formula; space group; case; functional; mean atomic volume [A^3/atom]; experiment
Pt2Rh; P-3m1; -; r2SCAN; 14.8; -
Zn5S2SeTe2; R3m; uniaxially strained by +1.5% along [1-100]; MACE-MPA-0+D3(BJ) (machine-learned potential); 23.7; -
BeCd3HgTe5; P1; -; PET-OMat-S (machine-learned potential); 33.1; -
Nb2Pd2LiAg; Amm2; -; r2SCAN+D3(BJ)-ATM; 15.8; -
In2Al4N3As3; P3m1; -; PET-MAD-S 1.6 (machine-learned potential); 17.7; -
MgSnSSe; C2/m; -; r2SCAN+rVV10+SOC; 22.5; -
ZrSe5; Cmcm; -; r2SCAN+D3(BJ); 26.2; -
Ba2Zn3CdO6; C2; -; PBEsol; 13.8; -
PtCu2Al; F-43m; -; HSE06; 13.3; -
ScFePt2; C2/m; -; PBEsol; 14.8; -
Nb5Ga; P2/m; -1.5% uniaxial strain along [100]; HSE06; 17.3; -
Mg3PCl3; Pm; -; PBEsol; 27.1; -
Zn2SeS; P-4m2; -; r2SCAN; 21.1; -
LaPdAuZn; R3m; -; HSE06; 21.6; -
HfAuGa; F-43m; -; HSE12; 20.1; -
BaCu2Se2; I41/amd; -; mBEEF; 29.0; BaCu2Se2 (Pnma): volume = 21.75 Å³/atom (diffraction)